Task: estimate the r2SCAN result for Cu2CdO4 (copper cadmium oxide) (space group I41/a).
Answer: energy separation to the next conduction band at the CBM 1.05 eV, smallest energy separation to the next band among states near the valence band maximum 0.23 eV, hole effective mass in the lightest direction 2.27 m₀, largest principal effective mass of holes 4.93 m₀, energy separation between the VBM and the opposite-spin valence band edge 0.00 eV and splitting between the top two valence bands at the VBM 0.36 eV

Q: What does RPBE give for a (11-20) slab of Sc-Cu-Ga compound Sc3Cu2Ga (space group P-3m1)?
A: The E_ads(H) from RPBE is -0.73 eV, the *OH adsorption energy ΔE from RPBE is -2.20 eV and the relative adsorption energy Ead(H) − Ead(OH) at the RPBE level is 1.47 eV.

Q: What does r2SCAN+rVV10 give for Ag2MgSiSe4 (space group Pmn21)?
A: The cell volume per atom is 24.7 Å^3/atom.

Q: What does r2SCAN+U give for the (13-1) surface of LaMoO4 (space group C2/c)?
A: The surface energy γ is 0.87 J/m^2.

Task: estimate the r2SCAN+rVV10 result for a (001) slab of La-Sc-Rh compound LaSc5Rh4 (space group P4/mmm).
Answer: surface energy γ 1.16 J/m^2

Task: estimate the an optimally tuned hybrid (PBE-based) result for calcium ferrite-type CaAl2O4 (space group Pnma).
Answer: computed difference between the minimum direct gap and the fundamental gap with the optimally tuned hybrid functional 0.00 eV, tuned SR EXX fraction 32.6 % and quadratic spread of the Wannier function used to tune the functional 0.97 Å²

Task: estimate the DD-RSH-CAM with spin-orbit coupling result for Y2Si3O3N4 (space group P21).
Answer: computed bandgap 5.62 eV

Q: What does r2SCANh give for WCd7Zn8Sn16Sb32 (space group P-4)?
A: The cell volume per atom is 33.0 Å^3/atom.

Task: estimate the r2SCAN+rVV10 result for CuNb2S4 (copper niobium sulfide) (space group P3m1).
Answer: formation energy per atom -1.11 eV/atom

Task: estimate the r2SCAN result for a (011) slab of Ti7GeO16 (space group Pc).
Answer: surface energy γ 1.13 J/m^2

Task: estimate the r2SCAN result for orthorhombic perovskite samarium scandium oxide.
Answer: cell volume per atom 12.7 Å^3/atom
As measured, SmScO3 (Pnma) has a volume of 12.70 Å³/atom (diffraction).

Task: estimate the r2SCAN result for the Sr-Pt-Cu compound SrPt3Cu2 (space group P6/mmm).
Answer: bulk elastic modulus 149 GPa

Q: What does r2SCAN+rVV10 give for Zr3SiO8 (space group I-42m)?
A: The bulk elastic modulus is 233 GPa.

Task: estimate the r2SCAN result for ordered Cs0.25K0.75Li3SiO4 (space group I4/m).
Answer: bulk elastic modulus 69 GPa

Task: estimate the r2SCAN result for the Ta-Nb-Os compound Ta2NbOs (space group Fm-3m).
Answer: mass density 16.08 g cm⁻³, formation energy with respect to competing phases 3 meV per atom, E_coh 7.98 eV/atom and DOS at EF 0.45 per eV per atom

Task: estimate the r2SCAN+rVV10 result for a neutral Hf vacancy in 1T-HfSe2 (space group P-3m1) (Hf-rich).
Answer: ΔEf 7.02 eV

Task: estimate the r2SCAN result for the (111) surface of HfB (space group Cmcm).
Answer: work function Φ 3.88 eV

Task: estimate the r2SCAN result for v(Pd) (q = 0) in Fe3C-type Pd3Si.
Answer: change in total cell magnetization due to one vacancy 0.00 μB

Task: estimate the r2SCAN result for a neutral Ca vacancy in Ca4HfN4 (space group P-1) (remark: unsure).
Answer: change in total cell magnetization due to one vacancy 0.00 μB

Task: estimate the r2SCAN+rVV10 result for the (11-20) surface of SmInS3 (space group R3c).
Answer: surface energy γ 0.72 J/m^2

Task: estimate the r2SCAN result for a (041) slab of Zr-Rh-In compound Zr5Rh2In4 (space group Pbam).
Answer: surface energy γ 1.54 J/m^2

Q: What does r2SCAN give for a (100) slab of Sr-Cd-Bi compound Sr2Cd2Bi3 (space group C2/m)?
A: The ΔE_ads of undissociated N2 at the r²SCAN level is -0.32 eV.

Q: What does QSGW with the vertex give for ordered Ga0.25Al0.75As (space group P-43m)?
A: The vertex-corrected QSGW band gap is 2.22 eV and the minimum direct band gap from QSGW with vertex corrections is 2.49 eV.
Experiment gives Ga0.25Al0.75As (alloy, F-43m) a band gap of 2.0 eV (300 K, indirect, Schottky barrier photoresponse) and a smallest direct gap of 2.42 eV (300 K, Schottky barrier photoresponse).

Task: estimate the r2SCAN+U result for Cu2Mn3O8 (copper manganese oxide) (space group C2/m).
Answer: maximum local magnetic moment 2.62 μB, magnetization 0.00 T and energy of the lowest non-ferromagnetic order relative to the ferromagnetic state -35 meV per magnetic atom

Q: What does r2SCAN give for Ag2CuPO4 (space group P1)?
A: The mass density is 6.10 g cm⁻³, the formation energy with respect to competing phases is 67 meV per atom and the E_coh is 4.30 eV/atom.

Task: estimate the r2SCAN, from the Fermi surface result for HfCuGe (hafnium copper germanide) (space group Pnma).
Answer: average unscreened plasma frequency 3.28 eV

Task: estimate the HSE06 result for strontium lutetium oxide (SrLu2O4) (space group Pnma).
Answer: computed bandgap 5.30 eV

Q: What does r2SCAN give for Ni (space group Fm-3m) (no spin)?
A: The computed bandgap is 0.00 eV.
When Ni (Fm-3m) is measured, the band gap is 0 eV (a metal, no gap).

Task: estimate the r2SCAN+rVV10 result for a neutral S vacancy in Nd8P4S3 (space group C2/m) (S-rich).
Answer: ΔEf 5.14 eV

Q: What does r2SCAN give for Rb4PrBi(IO3)10 (space group C2)?
A: The cell volume per atom is 17.5 Å^3/atom.

Q: What does r2SCAN give for the La-Mg-Ir compound LaMg4Ir (space group P3221)?
A: The magnetization M is 0.00 μB/atom.

Q: What does r2SCAN give for CaGeF6 (space group R-3)?
A: The formation energy per atom is -3.30 eV/atom.